Computed values

DFT (LDA) run on Al5GaNP2As3 in Cm finished: cell volume per atom = 19.2 Å^3/atom
MACE-MPA-0 (machine-learned potential) run on intermetallic Zn3Pb in Pm-3m finished: heat of formation = 0.20 eV/atom
DFT (PBEsol) run on ordered PtNiGe0.5Si0.5 in P3m1, (11-20) surface plane, film 5.9 angstroms in thickness finished: surface energy σ = 1.80 J/m2
PBE0@PBE run on 10H-PbI2 in P3m1, sheet, 1 layer finished: E_vac − E_VBM = 7.22 eV
DFT (r2SCAN) run on ordered Hf0.25Ti0.75N in Cmmm, Bi incorporated on the Ti sublattice (site 1 of 2), substitution level 1/12 finished: substitutional energy = 8.83 eV
DFT (PBEsol) run on zinc-blende GaP in F-43m finished: lattice parameter a = 5.437 angstrom [lab value: a = 5.45 Å (zinc blende)]
PW91 run on hcp ruthenium metal in P63/mmc, (10-10) surface plane, film 7.0 angstroms in thickness (remark: doubtful: it includes the strain energy of another functional's geometry) finished: surface energy σ = 2.86 J/m2
DFT (PBE) run on Ag3Zn in Pm-3m finished: mean density of states in a window of roughly ±0.4 eV centred on E_F = 0.276 states/eV per atom
DFT (r2SCAN) run on ordered Sn0.25Si0.25Ge0.5 in Pmn21 finished: mean density of states in a window of roughly ±0.4 eV centred on E_F = 0.027 states/eV per atom
PBE0 run on K9Te3HF2 in P-3m1 finished: computed band-gap energy = 4.41 eV
DFT (PBEsol) run on CdZnSeTe in P3m1, (11-20) surface, 8.7 Å film finished: E_vac − E_CBM = 4.06 eV
DFT (r2SCAN) run on ordered ZrS1.5Te0.5 in P3m1, Sb incorporated on the S sublattice (site 1 of 3), 1 in every 12, with +3% equibiaxial strain parallel to (0001) in the ordered crystal's frame (remark: doubtful: the average over energy may be far from the value at the Fermi level itself, and can even change the other way) finished: mean density of states in a window of roughly ±0.4 eV centred on E_F = 0.296 states/eV per atom
revPBE run on W3S5Te in Cm finished: computed band-gap energy = 0.89 eV
WC run on intermetallic PdAuSn8 in C222, (010) surface plane, film 5.9 angstroms in thickness (remark: doubtful: the k-mesh, or the interpolation on it, may be too coarse) finished: mean density of states in a window of roughly ±0.2 eV centred on E_F = 0.183 states/eV per atom
PET-OMat-S (machine-learned potential) run on K2PtH4 (potassium platinum hydride) in I4/mmm finished: heat of formation = -0.43 eV/atom
DFT (PBEsol) run on MnP-type NiSi in Pnma, (001) surface, 5.5 Å film finished: work function Φ = 4.33 eV [lab value: NiSi (Pnma): work function 4.7 eV]
DFT (PBE) run on In3AsP2 in P4mm, (110) surface plane, film 8.5 angstroms in thickness finished: work function Φ = 4.31 eV
DFT (PBEsol) run on Fe in Fm-3m, (001) surface, 10.3 Å film (remark: doubtful) finished: work function Φ = 5.07 eV [lab value: Fe (Im-3m): work function 4.67 eV ((001) face)]
PET-OMat-S+D3(BJ) (machine-learned potential) run on ordered W0.5Mo0.5S1.5Se0.5 in Pm, free-standing 2D crystal, number of layers: 1 finished: cleavage energy = 0.51 J/m2
DFT (PBE) run on intermetallic InAl5 in C2/m, (010) surface plane, film 18.2 angstroms in thickness finished: work function Φ = 4.12 eV
DFT (PBEsol) run on ordered Zr0.2Ti0.8N in Immm, (001) surface plane, film 7.6 angstroms in thickness finished: surface energy σ = 2.97 J/m2
PBE+D3(BJ) run on ordered BiSbSe1.5TeS0.5 in Cm finished: cell volume per atom = 28.7 Å^3/atom
DFT (PBEsol) run on GaBP2 in P3m1, (11-20) surface plane, film 3.5 angstroms in thickness finished: E_vac − E_VBM = 5.60 eV
PET-OMat-S (machine-learned potential) run on ZnGePAs in R3m finished: modulus of rigidity (Hill average) = 22.97 GPa, VRH Young's modulus = 61.05 GPa, elastic stiffness c11 = 91.18 GPa, elastic stiffness c12 = 57.82 GPa, elastic stiffness c13 = 31.79 GPa, elastic stiffness c33 = 110.9 GPa